DFT results

formula; space group; case; method; remark; result; observed
VW; -; (001)-oriented film, about 9 Å thick ({110} on the underlying cubic axes), with Ti for the outermost V; WC; -; density of states within about 0.2 eV of the Fermi level 1.048 states/eV per atom; -
Ba₂BiNbO₆; R3̄; neutral oxygen vacancy, 30-atom cell; HSE06; -; "calculated widest gap near the Fermi level 2.022 eV; calculated gap between filled and empty levels 2.022 eV"; Ba2BiNbO6 (double perovskite, R-3): band gap = 2.8 eV (film, 300 K, UV-vis-NIR absorption)
SnZrO₃; R3̄; free-standing 2D crystal, 3 layers; TASK; -; mean electron effective mass 1.90 m_e; -
AgSeO₃; P1̄; free-standing 2D crystal, 1 layer; r²SCAN+D3(BJ); -; ionization energy 6.79 eV; -
AgF (101̄0) surface; P6₃/mmc; 10.6 Å film; r²SCAN+SOC; -; surface energy 0.45 J/m2; -
Cs2MgBrCl3; Immm; -; r2SCAN; -; formation energy -2.20 eV/atom; -
SrCuCrS₃; P2₁/m; -; HISS; -; "calculated widest gap near the Fermi level 1.753 eV; calculated gap between filled and empty levels 1.753 eV; largest spin moment on one atom 3.013 μB"; -
SnS; I4/m; -; MS-PBEl; -; calculated smallest direct gap 1.749 eV; SnS (orthorhombic, Pnma): smallest direct gap = 1.3 eV (approximate)
SrRh6As4; P-6m2; Si substituting for As (9-fold site), 1 in 12; mBEEF; doubtful: it includes the strain energy of another functional's geometry; substitution energy -1.09 eV; -
Ca₃MgO₄; P4/mmm; neutral oxygen vacancy (next to 2 Ca and 4 Mg), 32-atom cell, from the pure elements; r2SCAN; -; formation energy 6.54 eV; -
Sr2Ag2Ge; C2/c; -; OFR2; doubtful: it includes the strain energy of another functional's geometry; formation energy -0.36 eV/atom; -
Hf₂ZrNbN₄; P6̄m2; -; PBEsol; -; bulk modulus 288 GPa; -
ZrZn₃; Pm3̄m; neutral zinc antisite on the zirconium site, 32-atom cell; PBEsol; -; density of states within about 0.4 eV of the Fermi level 0.614 states/eV per atom; -
MgLaNO (100) surface; Pca2₁; 8.5 Å film; HISS; -; ionization energy 4.35 eV; -
LaGa6Al; P4/mmm; Sn substituting for Ga (next to 2 Al and 3 Ga), 1 in 24; r2SCAN; -; substitution energy 0.65 eV; -
La₆PtSe₃S₂; P1̄; neutral platinum antisite on the sulfur site, 36-atom cell; PBEsol; -; density of states within about 0.4 eV of the Fermi level 0.640 states/eV per atom; -